Calculated properties

Ba2Ni3N2 in Aea2, (010) surface, no spin by r2SCAN meta-GGA -> E_vac − EF 2.18 eV
Sc4AgIn3 in Im-3m, no. 229 by r2SCAN meta-GGA (remark: the magnetic order is undecided) -> magnetization M 0.00 μ_B/atom
Y2CoIn6 in Cmmm, no. 65 by r2SCAN meta-GGA -> mean atomic volume 24.5 Å^3/atom
MnNi6Ge in P4/mmm by r2SCAN meta-GGA -> crystallographic density Dx 8.95 g cm⁻³, signed distance to the hull of all other phases (positive above) 18 meV/atom, atomization energy per atom 4.58 eV/atom, total density of states (TDOS) at EF 0.55 per eV per atom
Ba2AgTe4 in P-4m2 by r2SCAN meta-GGA -> magnetization M 0.00 μ_B/atom
(105) HoCo2Si2 surface in I4/mmm, no. 139, no spin by r2SCAN meta-GGA -> E_vac − EF 3.93 eV
CuCd2GaS4 in I-42m by r2SCAN meta-GGA -> mean atomic volume 21.8 Å^3/atom
KDyO2 in R-3m, no. 166 by optB86b-vdW (remark: 4f moments left out) -> magnetization M 0.00 μ_B/atom
Ni7PtSi8 in P-1, no. 2, Ne interstitial by r2SCAN meta-GGA (remark: with the framework broken) -> E_bind (single Ne interstitial) -5.43 eV
Cd2Si2AsP3 in C2, no. 5 by r2SCAN meta-GGA -> crystallographic density Dx 4.26 g cm⁻³, signed distance to the hull of all other phases (positive above) 3 meV/atom, atomization energy per atom 3.33 eV/atom
Hf5NiSn3 in P63/mcm by r2SCAN meta-GGA -> enthalpy of formation -0.45 eV/atom
ThMn4Al8 in I4/mmm, no. 139 by r2SCAN meta-GGA -> site magnetic moment (max.) 2.93 μB, net magnetization 0.00 T, abs(P(EF)) 0.00 %, ferromagnetic stabilization energy relative to the lowest competing magnetic order -8 meV per magnetic atom
Al4B6O15 in R3 by r2SCAN meta-GGA -> enthalpy of formation -2.88 eV/atom
GaGeS in P-3m1 by r2SCAN+rVV10 -> mean atomic volume 22.1 Å^3/atom
Li2BaMg2Ge2 in R-3m, (10-11) surface by r2SCAN+rVV10 -> ionization potential 2.61 eV
(110) CaZnSi2O6 clinopyroxene surface by r2SCAN meta-GGA -> ionization potential 7.54 eV
Ta4CoGe in P4/mcc by r2SCAN meta-GGA -> formation energy of the most stable exchange antisite pair 0.09 eV
BiIn3S4 in Cc by HSE06 hybrid DFT -> calculated direct band gap 1.20 eV
(111) LuNiBC surface in P4/nmm, no. 129, no spin by r2SCAN meta-GGA -> E_surf 1.74 J m-2
Cd2Sn2As3N in C2 by r2SCAN meta-GGA -> flatness of the equilibrium crystal shape 1.023, elongation of the equilibrium morphology 1.07
Lu2O3 in Ia-3 by r2SCAN meta-GGA -> mean atomic volume 13.9 Å^3/atom [lab value: volume 14.04 Å³/atom (diffraction)]
RuSi15C16 in Cm, no. 8 by r2SCAN meta-GGA -> mean atomic volume 10.5 Å^3/atom
Zr2Ni3Si in P63/mmc, no. 194 by DFT (PBEsol) -> crystallographic density Dx 7.78 g cm⁻³, signed distance to the hull of all other phases (positive above) 41 meV/atom, total density of states (TDOS) at EF 0.83 per eV per atom
CrVO4-III, start: r²SCAN by spin-polarised G₀W₀@r2SCAN -> energy of the lowest unoccupied d state above the CBM (G0W0 from r2SCAN) 0.00 eV
PuMnGe in Pmn21 by r2SCAN meta-GGA -> magnetization M 0.00 μ_B/atom
inverse spinel MgGa2O4 in Imma by HSE06 hybrid DFT -> magnetization M 0.00 μ_B/atom
CaLaCo4As4 in P4/mmm, no. 123 by r2SCAN meta-GGA -> enthalpy of formation -0.68 eV/atom
SnSb2Te4 in R-3m, no. 166 by r2SCAN+rVV10 -> enthalpy of formation -0.17 eV/atom [lab value: formation enthalpy -143.6 kJ/mol, or -0.2126 eV/atom (298 K, EMF measurements)]
CaSnTeO6 in P312, no. 149 by G₀W₀@r2SCAN (with r2SCAN's spin-orbit coupling added) -> calculated minimum direct band gap (G0W0+SOC) 5.76 eV, calculated G₀W₀+SOC gap difference Eg(direct) − Eg(fundamental) 0.31 eV
Zr8Nb7PdC16 in P-1, no. 2 by r2SCAN meta-GGA -> crystallographic density Dx 7.21 g cm⁻³, signed distance to the hull of all other phases (positive above) 124 meV/atom, atomization energy per atom 7.46 eV/atom, total density of states (TDOS) at EF 0.37 per eV per atom
FeSn16(BF4)7F28 in Cm by r2SCAN+rVV10 -> crystallographic density Dx 4.21 g cm⁻³, signed distance to the hull of all other phases (positive above) 14 meV/atom, atomization energy per atom 4.62 eV/atom
Gd3CuO6 in P-1, (2-11) surface by r2SCAN+U -> ionization potential 5.88 eV